Within PBEsol, CoNiIn2 [P4/mmm] is found to have a V/N of 14.8 Å³ per atom. Experimentally, Ag (Fm-3m) has a volume of 17.06 Å³/atom (diffraction). Ag [C2/m] was studied in PBE, where its V/N equals 17.8 Å³ per atom. Measurements on MgRh (Pm-3m) find a volume of 14.88 Å³/atom (diffraction). Within PBEsol, B2 MgRh is found to have a V/N of 14.7 Å³ per atom. Within PBEsol, cubic Ba₃Sr [Fm3̄m] is found to have a V/N of 56.3 Å³ per atom. TiNb2TaAl8 [Cm] was studied in PBEsol, where its V/N equals 15.8 Å³ per atom. Within PET-OMat-S+D3(BJ) (machine-learned potential), trigonal Mg₃SnSi₂N₆ [P31m] is found to have a V/N of 11.7 Å³ per atom. triclinic Zn₄Si₃GeN₈ [P1] was studied in PET-MAD-S 1.6 (machine-learned potential), where its V/N equals 10.5 Å³ per atom. Within PBEsol, orthorhombic BeZn₂F₆ [C222] is found to have a V/N of 18.5 Å³ per atom.